DFT results

crystal; symmetry; system; method; remark; result; observed
AlGaAsP; Pmm2, No. 25; -2.4% biaxial strain parallel to (010); PBE; -; "direction-averaged hole mass mh (harmonic mean) 0.224 m_0; strain energy Es 13.05 meV per atom; mean in-plane normal stress in the tension-positive convention -3.949 GPa"; -
WMoO6; Cmm2; +3% uniaxial strain along [001], other dimensions held; r²SCAN; -; theoretical minimum vertical band gap 1.320 eV; -
Li3Hg; Fm-3m, No. 225; -; PBEsol; doubtful; average volume per atom 17 Å³ per atom; volume 17.65 Å³/atom (diffraction)
PtNiSi2; Pmc21, No. 26; at 15 gigapascals; PBEsol; -; "unit cell dimension a 3.370 Å; unit-cell edge length b 5.649 Å; unit cell dimension c 5.236 Å; ρ_calc 10.33 g/cm³; mean distance to the closest neighbouring atom 2.272 Å; minimum first-shell coordination distance d_min of Si 2.239 Å"; -
PbCl2-type ytterbium dihydride; -; -; PBEsol; -; "lowest ω_opt(Γ) (< 0 if imaginary) 72.24 cm-1; average ε∞ 4.803"; -
WSeTe; P63mc, No. 186; +1.5% biaxial strain parallel to (0001); r²SCAN+D3(BJ); -; average volume per atom 23 Å³ per atom; -
Ni2GeSi; P21/m, No. 11; -; PET-OMAD-S (machine-learned potential); -; average volume per atom 12 Å³ per atom; -
vacancy-ordered double perovskite cesium hexachlorotellurate; Fm-3m, No. 225; uniaxial [110] strain of -1.5%, laterally clamped; GLLB-SC; doubtful; conduction-band effective mass 0.73 m_0; -